{"compound": "hexagonal NiSb₂V", "space_group": "No. 194", "method": "GGA-PBEsol", "DOS near EF (about ±0.2 eV) [states/eV per atom]": 0.701, "shear modulus (VRH average) [GPa]": 59.67, "isotropic Young's modulus in the Voigt–Reuss–Hill (VRH) scheme [GPa]": 154.6, "c11 [GPa]": 173.7, "c12 [GPa]": 87.10, "c13 [GPa]": 104.1}
{"compound": "tetragonal Ga₅RhU", "space_group": "No. 123", "system": "uniaxial [100] strain of +2.4%, laterally clamped", "method": "GGA-PBEsol", "remark": "without LO-TO splitting", "highest-frequency Γ mode without LO–TO splitting [1/cm]": 254}
{"compound": "trigonal CuNi₂PdSn₄", "space_group": "No. 164", "method": "GGA-PBEsol", "c33 [GPa]": 177.6, "c44 [GPa]": 74.83, "Poisson's ratio (Voigt–Reuss–Hill average)": 0.326, "longitudinal wave velocity of the polycrystalline aggregate [km s⁻¹]": 4.508, "speed of sound (shear waves, polycrystal) [km s⁻¹]": 2.291, "Debye temperature ΘD from the average sound velocity [K]": 292.7}
{"compound": "orthorhombic BrOTl", "space_group": "No. 59", "method": "r2SCAN+D3(BJ)", "V/N [Å^3/atom]": 23}
{"compound": "NaCl-type OSr", "system": "(110) plane strained biaxially by +1%", "method": "TASK", "remark": "doubtful", "effective mass of electrons [mₑ]": 0.54, "experiment": "unstrained OSr (Fm-3m): electron mass 0.77 m_e (polaron, Hall mobility)"}
{"compound": "orthorhombic CoIrNb₂", "space_group": "No. 31", "system": "(010) plane strained biaxially by -1.5%", "method": "r²SCAN", "a [Å]": 4.254, "lattice constant b [Å]": 5.537, "lattice parameter c [Å]": 5.240, "density ρ [g cm⁻³]": 11.76, "mean nearest-neighbor separation [Å]": 2.553, "shortest Ir–neighbor distance in the first coordination shell [Å]": 2.594}
{"compound": "triclinic ordered PtSe₀.₁₂₅S₀.₈₇₅", "space_group": "No. 1", "system": "-0.8% uniaxial deformation along [010]", "method": "GGA-PBEsol", "V/N [Å^3/atom]": 17}
{"compound": "MnAuSe4", "space_group": "P2/m", "system": "spins up-up-down", "method": "r²SCAN", "remark": "doubtful", "energy difference ΔE with respect to the FM-initialised solution [meV per Mn atom]": 80.31}
{"compound": "TiW2Ga3", "space_group": "Cmmm", "method": "r²SCAN", "bulk elastic modulus [GPa]": 174}
{"compound": "RbNaCdTe2", "space_group": "P2/m", "method": "GGA-PBEsol", "theoretical energy band gap [eV]": 1.4}
{"compound": "cubic AlCu", "space_group": "No. 221", "method": "PET-OMat-S (machine-learned potential)", "energy per atom referenced to the Cmcm structure [meV atom⁻¹]": 17.26}
{"compound": "rhombohedral CrFe₃S₆", "space_group": "No. 148", "method": "GGA-PBEsol", "V/N [Å^3/atom]": 14}
{"compound": "hexagonal DySiZn", "space_group": "No. 187", "method": "MACE-MPA-0 (machine-learned potential)", "bulk elastic modulus [GPa]": 90}
{"compound": "hexagonal NbSe₂", "space_group": "No. 186", "system": "-0.5% uniaxial deformation along [112̄0]", "method": "r2SCAN+D3(BJ)", "a [Å]": 3.461, "lattice parameter c [Å]": 25.25, "density ρ [g cm⁻³]": 6.383, "mean nearest-neighbor separation [Å]": 2.593, "shortest Nb–neighbor distance in the first coordination shell [Å]": 2.589, "maximum first-shell Nb–neighbour separation r_max [Å]": 2.603, "experiment": "unstrained NbSe2 (2H, P63/mmc): density 6.3 g/cm³"}
{"compound": "tetragonal CuSb₃Ta₂", "space_group": "No. 115", "method": "DFT-LDA", "DOS near EF (about ±0.2 eV) [states/eV per atom]": 0.562}
{"compound": "CdSnF6", "space_group": "R-3", "method": "HSE", "theoretical minimum direct band gap [eV]": 6.168}
{"compound": "tetragonal Cu₂O₂SSb₂Se", "space_group": "No. 99", "method": "MACE-MPA-0+D3(BJ) (machine-learned potential)", "E_form [eV/atom]": -0.7}
{"compound": "rhombohedral Be₂S₃Te₂Zn₃", "space_group": "No. 160", "system": "[0001], [11̄00] shear strain component = +3.6%", "method": "DD-r2SCANH", "theoretical energy band gap [eV]": 1.9}
{"compound": "cubic GeLiRhTi", "space_group": "No. 216", "system": "at the lattice parameters of LiHfRhGe", "method": "r²SCAN", "c44 [GPa]": 84.59, "Poisson's ratio (Voigt–Reuss–Hill average)": 0.265, "longitudinal wave velocity of the polycrystalline aggregate [km s⁻¹]": 5.231, "speed of sound (shear waves, polycrystal) [km s⁻¹]": 2.957, "Debye temperature ΘD from the average sound velocity [K]": 397.8}
{"compound": "C2F3N", "space_group": "Cmc21", "system": "at 3 GPa", "method": "HISS", "effective mass of electrons [mₑ]": 1.80}
{"compound": "BaSrNi2Rh4In8", "space_group": "P2/m", "method": "r²SCAN", "average distance from the Ni site to its 14 nearest neighbors [Å]": 2.911}
{"compound": "orthorhombic N₂OTaY", "space_group": "No. 26", "system": "at 5 GPa", "method": "SOGGA", "theoretical energy band gap [eV]": 2.3, "experiment": "N2OTaY (alloy, Pnma) at ambient pressure: band gap 2.1 eV (diffuse reflectance)"}
{"compound": "monoclinic Fe₂GaPd₈", "space_group": "No. 12", "method": "r²SCAN", "net magnetization [Bohr magnetons per atom]": 0.7}
{"compound": "La2Sn2O7", "space_group": "Fd-3m", "system": "-1% uniaxial strain along [001]", "method": "PET-OMAD-S (machine-learned potential)", "E_strained − E_unstrained [meV atom⁻¹]": 0.974, "uniaxial stress σ (positive in tension) [GPa]": -2.224}
{"compound": "hexagonal FeNiP", "space_group": "No. 189", "system": "at the lattice parameters of FeNiAs", "method": "PBEsol+DMFT", "largest screened d-shell local moment in the paramagnetic phase [μ_B]": 1.454, "instantaneous d-shell moment (maximum over sites) [μ_B]": 2.164, "ratio of the quasiparticle effective mass to the band mass": 3.399}
{"compound": "hexagonal Mo₃Se₈Ta", "space_group": "No. 187", "method": "DFT-LDA", "DOS near EF (about ±0.4 eV) [states/eV per atom]": 0.202}
{"compound": "orthorhombic F₄GeNi", "space_group": "No. 31", "method": "v2-sregTM", "largest atomic spin magnetic moment [μ_B]": 1.732}
{"compound": "tetragonal CaNa₂Se₄Si", "space_group": "No. 121", "method": "HSE12s", "theoretical energy band gap [eV]": 3.2}
{"compound": "trigonal AlAsInP", "space_group": "No. 156", "system": "+1.5% uniaxial deformation along [11̄00]", "method": "HSE", "V/N [Å^3/atom]": 24}
{"compound": "LaIr2", "space_group": "Fd-3m", "method": "mBEEF", "V/N [Å^3/atom]": 18, "experiment": "volume 18.92 Å³/atom (diffraction)"}
{"compound": "tetragonal MnPb₄Rh₂", "space_group": "No. 123", "method": "HSE", "remark": "not the ground state", "theoretical energy band gap [eV]": 0.0}
{"compound": "rhombohedral ordered Cd₀.₄Hg₀.₆S", "space_group": "No. 160", "system": "+2.4% uniaxial deformation along [11̄00]", "method": "SOGGA", "E_strained − E_unstrained [meV atom⁻¹]": 2.003, "uniaxial stress σ (positive in tension) [GPa]": 1.161}